Calculations on tetragonal LuCuSe2 (#122) with HSE yield a calculated lowest direct bandgap of 2.65 eV. With r²SCAN, we obtain for rhombohedral KBH3 (#166) an average volume per atom of 12.4 Å³ per atom. With r²SCAN, we obtain for trigonal Li2ZrN2 (#164) a calculated lowest direct bandgap of 2.81 eV. With r²SCAN, we obtain for Mn3(BO3)2 (Pnnm) an average volume per atom of 10.3 Å³ per atom. Measurements on Mn3(BO3)2 (Pnnm) find a volume of 10.44 Å³/atom (diffraction). With r2SCAN+rVV10, we obtain for monoclinic TlMgCl3 (#15) (nonmagnetic calculation) an E_f of -1.83 eV per atom. Calculations on LiMnPdSn (F-43m) with GGA-PBE yield a crystal density of 7.39 g/cm^3, a formation energy with respect to competing phases of 79 meV per atom, an E_coh of 3.44 eV per atom and an electronic DOS g(EF) of 0.21 per eV per atom. With r2SCAN+rVV10, we obtain for TiSeI (Pmmn) (no spin) an E_f of -1.14 eV per atom. With r²SCAN, we obtain for hexagonal UCuSn (#194) a magnetic moment per atom of 0.00 μB/atom.